formula; space group; system; functional; remark; result; measured
trigonal NiAuBi2; P-3m1, no. 164; -; hybrid DFT (HSE06); "doubtful: differences from other cells or methods may come from unequal k-meshes, smearings or other settings; without LO-TO splitting"; ω_max(Γ) 173 cm-1; -
antiperovskite Cr3PtN; -; -; revTPSS; "not the ground state; doubtful"; DOS near EF (about ±0.4 eV) 1.246 states/eV per atom; -
hexagonal LaPtZn; P6_3/mmc, no. 194; -; SevenNet-l3i5 (machine-learned potential); doubtful: it relaxed to a cell whose proportions differ from the given one's by over 8%; lowest q = 0 optical phonon frequency ν_opt (minus sign if imaginary) 41.99 cm-1; -
rhombohedral Y2In2S; R-3m, no. 166; +2% biaxial strain in the (0001) plane, other dimensions held; HSE12s+SOC; -; "DOS near EF (about ±0.2 eV) 0.514 states/eV per atom; E_strained − E_unstrained 7.441 meV/atom; mean biaxial stress (tension positive) 2.152 GPa"; -
hexagonal Sc2CSb; P6_3/mmc, no. 194; on the lattice of Ti2CSb; DFT (r2SCAN); without LO-TO splitting; ω_max(Γ) 639 cm-1; -
SbInO3; Pnma; -; DFT (r2SCAN); -; "mean high-frequency relative permittivity 5.415; direction-averaged n(0) 2.327"; -
FeNiSi2; P4/mmm; -; DFT (PBEsol); -; magnetization M 0.17 Bohr magnetons per atom; -
PTeSe; C2/m; -; rSCAN; -; DOS near EF (about ±0.2 eV) 0.078 states/eV per atom; -
orthorhombic RuCoAl; Cmcm, no. 63; +1.6% biaxial strain in the (001) plane, other dimensions held; PET-OMat-S (machine-learned potential); -; "E_strained − E_unstrained 8.792 meV/atom; mean biaxial stress (tension positive) 6.577 GPa"; -
monoclinic MgGeP2O8; C2/m, no. 12; -1% uniaxial strain along [001]; B3PW91; -; theoretical minimum direct band gap 5.848 eV; -
MoPt2-type VPt2; -; +2% biaxial strain in the (001) plane; DFT (r2SCAN); without LO-TO splitting; ω_max(Γ) 205 cm-1; -
trigonal silver aluminium sulfide; P3m1, no. 156; -3% biaxial strain in the (0001) plane; hybrid DFT (HSE06); -; theoretical minimum direct band gap 2.633 eV; AgAlS2 (I-42d): band gap = 3.19 eV (the energy of the direct band-edge exciton, at 300 K, by thermoreflectance spectroscopy, on a single crystal)
monoclinic Mg4NbBiN6; Cm, no. 8; -; DFT (PBEsol); -; "lowest q = 0 optical phonon frequency ν_opt (minus sign if imaginary) 121.3 cm-1; mean high-frequency relative permittivity 6.358"; -
cubic IrCu7; Fm-3m, no. 225; -; DFT (PBEsol); -; "νH 0.354; vL (polycrystal) 4.954 km s⁻¹; polycrystalline transverse sound velocity 2.353 km s⁻¹; ΘD (elastic) 346.5 K"; -
monoclinic CdZn5STe5; Cm, no. 8; -; PET-OMAD-S (machine-learned potential); -; formation enthalpy -0.43 eV/atom; -
tetragonal YSc2InN; P4/mmm, no. 123; -; DFT (r2SCAN); -; lowest q = 0 optical phonon frequency ν_opt (minus sign if imaginary) 112.5 cm-1; -